DFT results

Q: What does optB88-vdW give for Pt1 S2 Se1 Sn1 in C2/m?
A: The formation energy from the elements is -0.37 eV/atom.

Task: estimate the PBEsol result for nickel disilicide in P4/mmm.
Answer: lowest optical-branch frequency at the BZ center (negative for an imaginary mode) 178.8 1/cm

Task: estimate the WC result for Ag1 Cd1 Na1 S4 Sn1 in I-4.
Answer: theoretical energy gap 0.90 eV

Task: estimate the PBEsol result for ordered MgSe0.4Te0.6 in I-4m2.
Answer: C33 46.13 GPa, C44 17.68 GPa, ν (Hill average) 0.359, longitudinal sound velocity vl (polycrystalline) 3.956 km/s, transverse wave speed cT in a polycrystalline solid 1.854 km/s and Debye temperature from elastic constants 199.4 K

Q: What does LAK give for Cd5SeTe4 in Imm2 (remark: doubtful: it includes the strain energy of another functional's geometry)?
A: The formation energy from the elements is -0.64 eV/atom.

Q: What does r²SCAN+D3(BJ)-ATM give for barium aluminum tantalate in Fm-3m?
A: The mean atomic volume is 12.6 A^3/atom.

Q: What does r²SCAN+rVV10 give for BaSrTa2N2S4 in I4mm?
A: The density of states within about 0.2 eV of the Fermi energy is 0.101 states/eV per atom.

Task: estimate the r2SCAN result for ordered GeS0.25Se0.25Te0.5 in R-3m.
Answer: mean atomic volume 23.7 A^3/atom

Task: estimate the r²SCAN+D3(BJ)-ATM result for Ga4 Lu1 Ti2 in I4/mmm (+3.6% [001] uniaxial strain).
Answer: density of states within about 0.2 eV of the Fermi energy 0.754 states/eV per atom, strain-induced change in total energy 9.747 meV per atom and σ_uniaxial (tensile > 0) 5.080 GPa

Q: What does PBEsol give for Al3 Zn1 in C2/m?
A: The mean atomic volume is 15.8 A^3/atom.

Task: estimate the HISS+SOC result for BaCaAg2P2 in P-3m1.
Answer: mean atomic volume 23.3 A^3/atom

Task: estimate the AM05 result for Ge1 Hf1 Mo1 in Pnma ((100) plane strained biaxially by +3%).
Answer: density of states within about 0.4 eV of the Fermi energy 0.507 states/eV per atom

Q: What does PET-OMat-S (machine-learned potential) give for ordered GaSb0.5As0.5 in P3m1 (3:3 superlattice)?
A: The lattice thermal conductivity at 300 K, averaged over x, y and z is 12.08 W m⁻¹ K⁻¹, the lattice thermal conductivity κ⊥ (normal to c) at 300 K is 13.55 W m⁻¹ K⁻¹, the lattice thermal conductivity κL along c at 300 K is 9.136 W m⁻¹ K⁻¹ and the isotopically pure lattice thermal conductivity κ_pure at 300 K, averaged over x, y and z is 12.26 W m⁻¹ K⁻¹.

Task: estimate the RS-DDH result for ordered HfSe2I0.5Br1.5 in P1.
Answer: theoretical energy gap 2.33 eV

Task: estimate the r2SCAN result for TaSnSi2CGe3 in Cm.
Answer: lowest optical-branch frequency at the BZ center (negative for an imaginary mode) 55.82 1/cm

Q: What does r2SCAN give for monoclinic lanthanum orthoniobate?
A: The unit cell dimension a is 7.384 Å, the b-axis length is 11.56 Å, the unit-cell edge length c is 5.230 Å, the density ρ is 5.859 g cm⁻³, the mean NN distance is 1.973 Å and the cell angle beta (conventional cell) is 131.3 °.
When it is measured, a = 7.358, b = 11.538, c = 5.213 Å (single crystal, single-crystal X-ray diffraction, on the paper's own axes) and the density is 5.906 g/cm³ (monoclinic, powder, X-ray density, XRD unit cell).

Task: estimate the PBEsol result for Cu1 In1 in P63/mmc (+1.5% [1-100] uniaxial strain).
Answer: density of states within about 0.2 eV of the Fermi energy 0.437 states/eV per atom, Fermi velocity averaged over the Fermi surface 10.15 10⁵ m/s, strain-induced change in total energy 0.286 meV per atom and σ_uniaxial (tensile > 0) 0.411 GPa

Q: What does r2SCAN give for Cd2SeS in P3m1 (1 + 1 superlattice)?
A: The lattice thermal conductivity at 300 K, averaged over x, y and z is 8.901 W m⁻¹ K⁻¹, the lattice thermal conductivity κL along c at 300 K is 8.576 W m⁻¹ K⁻¹ and the isotopically pure lattice thermal conductivity κ_pure at 300 K, averaged over x, y and z is 9.202 W m⁻¹ K⁻¹.

Task: estimate the PET-MAD-S 1.6 (machine-learned potential) result for Au5 Mg1 Sr1 in I-4m2.
Answer: arithmetic mean of the Voigt and Reuss shear moduli 26.18 GPa, E_VRH 71.29 GPa, C11 121.8 GPa, C12 80.86 GPa, C13 53.42 GPa and C33 153.7 GPa

Task: estimate the MS-B86bl result for Ga2 Ir1 in Immm.
Answer: formation energy from the elements -0.39 eV/atom

Task: estimate the mBEEF result for Ag1 Au1 in Pmmn.
Answer: formation energy from the elements -0.05 eV/atom
In experiments on Ag0.5Au0.5 (alloy, Fm-3m), the formation enthalpy is -0.95 kcal/mol (solid solution).

Q: What does SevenNet-0+D3(BJ) (machine-learned potential) give for F6 Sr1 Zn2 in C2/m?
A: The mean atomic volume is 15.0 A^3/atom.

Q: What does r2SCAN give for Ni2 Sc3 Zn1 in P4/mmm?
A: The lowest optical-branch frequency at the BZ center (negative for an imaginary mode) is 93.56 1/cm.

Q: What does SevenNet-0 (machine-learned potential) give for Hg5Se4Te in R3m (+2.4% uniaxial strain along [0001])?
A: The lowest optical-branch frequency at the BZ center (negative for an imaginary mode) is 14.31 1/cm.